{"compound": "tetragonal MnCo2Ni", "space_group": "P4mm, no. 99", "method": "PET-OMat-S (machine-learned potential)", "remark": "without LO-TO splitting", "highest Γ-point phonon frequency [cm-1]": 252}
{"compound": "Mo3SnS5Se3", "space_group": "P3m1", "method": "GFN1-xTB (tight binding)", "remark": "doubtful: it relaxed to a cell whose proportions differ from the given one's by over 8%; without LO-TO splitting", "highest Γ-point phonon frequency [cm-1]": 388}
{"compound": "brucite (MgH2O2)", "system": "+6.75% shear deformation between [0001] and [1-100]", "method": "rev-vdW-DF2", "remark": "doubtful; without LO-TO splitting", "highest Γ-point phonon frequency [cm-1]": 3620, "measured": "unstrained MgH2O2 (brucite, P-3m1): highest zone-centre phonon = 3698 cm⁻¹ (powder, FTIR)"}
{"compound": "trigonal ordered Ge0.75Sn0.25", "space_group": "P-3m1, no. 164", "system": "-1.6% biaxial strain parallel to (0001)", "method": "DFT (PBEsol)", "remark": "without LO-TO splitting", "highest Γ-point phonon frequency [cm-1]": 279}
{"compound": "orthorhombic W2MoO9", "space_group": "Cmmm, no. 65", "method": "PET-OMat-S (machine-learned potential)", "remark": "without LO-TO splitting", "highest Γ-point phonon frequency [cm-1]": 935}
{"compound": "monoclinic ordered Ga0.5Al0.5Sb0.75As0.25", "space_group": "Cm, no. 8", "method": "SevenNet-0 (machine-learned potential)", "remark": "without LO-TO splitting", "highest Γ-point phonon frequency [cm-1]": 292}
{"compound": "perovskite KNiF3", "system": "+0.8% biaxial strain parallel to (001)", "method": "DFT (PBEsol)", "remark": "doubtful; without LO-TO splitting", "highest Γ-point phonon frequency [cm-1]": 478, "measured": "unstrained KNiF3 (cubic perovskite, Pm-3m): highest zone-centre phonon = 458 cm⁻¹ (highest of three infrared-active f1u modes, infrared absorption)"}
{"compound": "tetragonal GaAl2Sb3", "space_group": "I-4m2, no. 119", "method": "DFT (PBE)", "remark": "without LO-TO splitting", "highest Γ-point phonon frequency [cm-1]": 326}
{"compound": "tetragonal Sr2TaSnO6", "space_group": "P4/mmm, no. 123", "method": "MACE-MPA-0 (machine-learned potential)", "remark": "without LO-TO splitting", "highest Γ-point phonon frequency [cm-1]": 580}
{"compound": "tetragonal LuSbN2F2", "space_group": "P-4m2, no. 115", "method": "PET-MAD-S 1.6 (machine-learned potential)", "remark": "without LO-TO splitting", "highest Γ-point phonon frequency [cm-1]": 605}
{"compound": "monoclinic Mg3Zn3S4Se2", "space_group": "Cm, no. 8", "method": "SevenNet-l3i5 (machine-learned potential)", "remark": "without LO-TO splitting", "highest Γ-point phonon frequency [cm-1]": 334}
{"compound": "monoclinic MgCo5O6", "space_group": "Cm, no. 8", "method": "rigid-ion Morse (force field)", "remark": "without LO-TO splitting", "highest Γ-point phonon frequency [cm-1]": 636}